First-principles data

formula & space group & experiment & method & average volume per atom [Å³/atom] \\
\hline
Be$_3$SiO$_5$ & Cmc2$_1$ & - & DFT-r2SCAN & 9.0 \\
KTl2CrF6 & Fm-3m & - & DFT-r2SCAN & 17.0 \\
GdPt$_3$Cd$_4$ & Immm & - & DFT-r2SCAN & 20.3 \\
Sr$_2$Zn$_2$O(BO$_3$)$_2$ & P$\bar{3}$ & - & r2SCAN+rVV10 & 13.2 \\
BaSc$_2$S$_4$ & R$\bar{3}$m & - & DFT-PBE & 26.1 \\
CaSnBr$_4$ & Pmc2$_1$ & - & r2SCAN+rVV10 & 28.6 \\
Cs2MgHgF6 & Fm-3m & - & PBE0 & 16.8 \\
BaAlO$_2$I & C222$_1$ & - & r2SCAN+rVV10 & 21.7 \\
ZrHgGa & Cmmm & - & DFT-r2SCAN & 19.8 \\
AgHgAuS$_2$ & P2$_1$ & - & DFT-r2SCAN & 22.0 \\
Na6MgSi8 & Pa-3 & - & DFT-r2SCAN & 26.0 \\
MnCoSb & P$\bar{4}$3m & - & DFT-r2SCAN & 16.8 \\
CrThOsO6 & P312 & - & r2SCAN+U & 12.8 \\
L10 CrPd & - & - & DFT-r2SCAN & 14.6 \\
MgCo$_6$Si$_6$ & P6/mmm & - & DFT-PBE & 11.9 \\
SrScF$_5$ & C2/c & - & DFT-r2SCAN & 17.1 \\
TiTa$_2$C$_2$ & R$\bar{3}$m & - & r2SCAN+rVV10 & 12.3 \\
C$_2$N$_2$SF$_2$ & P2$_1$/m & - & r2SCAN+D4 & 16.6 \\
AlSO2Cl3 & P-1 & volume 22.58 Å³/atom (168 K, diffraction) & r2SCAN+D4 & 22.3 \\
Gd$_2$LuPt$_2$ & P4/mbm & - & DFT-r2SCAN & 23.6 \\
LiSiP & Imm2 & - & HSEsol & 17.5 \\
CuMn2NTe & P4/mmm & - & DFT-r2SCAN & 14.9 \\
Mg$_2$FeH$_6$ & Fm$\bar{3}$m & volume 7.38 Å³/atom (diffraction) & DFT-PBEsol & 7.1 \\
KPt$_4$SiAs$_2$ & P4/mmm & - & DFT-r2SCAN & 19.9 \\
Li$_2$MnO$_2$ & Fdd2 & Li2MnO2 (P-3m1): volume 9.38 Å³/atom (diffraction) & DFT-r2SCAN & 10.1 \\
V$_2$OCl$_2$ & P$\bar{3}$m1 & - & r2SCAN+rVV10 & 15.8 \\
NpPtSb & F$\bar{4}$3m & - & r2SCAN+rVV10 & 24.6 \\
Zr$_3$Os$_4$Si$_2$ & P$\bar{6}$ & - & DFT-PBE & 16.3 \\
Ba$_3$BeO$_3$Te & P6$_3$/mmc & - & DFT-PBE & 26.0 \\
calcium ferrite-type NaV$_2$O$_4$ & - & NaV2O4 (C2/c): volume 11.58 Å³/atom (293 K, diffraction) & r2SCANh & 10.0 \\
GdAlWO$_6$ & P$\bar{3}$1c & - & DFT-HSE06 & 12.0 \\
Na$_6$MgO$_4$ & P6$_3$mc & - & DFT-r2SCAN & 13.1 \\